Computed values

r2SCAN+rVV10 run on hexagonal ScNiAs (#186) finished: density = 6.47 g/cm³, cohesive energy = 5.14 eV/atom, states at Fermi level = 0.087 per eV per atom
DD-r2SCANH run on kappa-Al2O3 finished: excess of the least direct gap over the band gap by DD-r2SCANH = 0.00 eV
HSE06 run on double perovskite Cs2AgAsCl6 finished: magnetic moment = 0.00 μB/atom
r2SCAN+rVV10 run on Tl2SnSb2S6 (P-3) (remark: without LO-TO splitting) finished: highest zone-center phonon = 358 cm-1
r²SCAN run on monoclinic Na2Al2O(BO3)2 (#5) finished: density = 2.52 g/cm³, energy above competing phases = 12 meV/atom, cohesive energy = 5.97 eV/atom [measured: Na2Al2O(BO3)2 (trigonal, P-31c): density = 2.532 g/cm³ (powder, calculated from X-ray cell, X-ray Rietveld refinement)]
PBEsol, Reuss's bound at 300 K run on rhombohedral NaCa3SbO6 (#167) finished: Reuss bulk modulus at 300 K by PBEsol = 89 GPa
anisotropic Eliashberg theory in PBEsol run on cubic PdAl2 (#225) finished: superconducting temperature by anisotropic Eliashberg theory = 0.2 K
r2SCAN+rVV10 run on Au2Se (R-3m) finished: volume = 25.4 Å³/atom
HSE06 run on tetragonal BaMn2As2 (#139) finished: theoretical band gap = 1.05 eV [measured: band gap = 0.86 eV (single crystal, infrared transmission)]
r2SCAN+rVV10 run on monoclinic BaCaAs2O7 (#5) finished: density = 4.20 g/cm³, cohesive energy = 5.05 eV/atom
r²SCAN run on WNi4P16 (C2/c), wavelength: 633, thickness: 10 finished: least plasma energy over polarisations = 1.35 eV, ratio of the second-greatest to the greatest of the three principal plasma energies = 0.96, reflectance at 633 nm = 47 %, plasmonic quality −ε1/ε2 at 633 nm = 0.00, lightness L* = 75, redness a* = -1
r²SCAN run on trigonal NaLiNb2O6 (#163) finished: formation energy = -2.75 eV/atom